Computed values

formula & space group & case & experiment & theory & result \\
\hline
intermetallic Mo$_{3}$W & Fm$\bar{3}$m, cubic & - & - & PET-OMAD-S (machine-learned potential) & bulk modulus 269 GPa \\
Ga$_{2}$NP & R3m, rhombohedral & constrained to the Al$_{2}$NP lattice & - & DFT-PBEsol & density of states within about 0.2 eV of the Fermi level 0.082 states/eV per atom \\
ScGaN2 & P3m1 & - & - & PBE0 & calculated smallest direct gap 4.250 eV \\
h-ScN & - & - & ScN (Fm-3m): bulk modulus 221 GPa (powder, synchrotron XRD in a diamond anvil cell to 53.9 GPa) & DFT-PBEsol & bulk modulus 171 GPa \\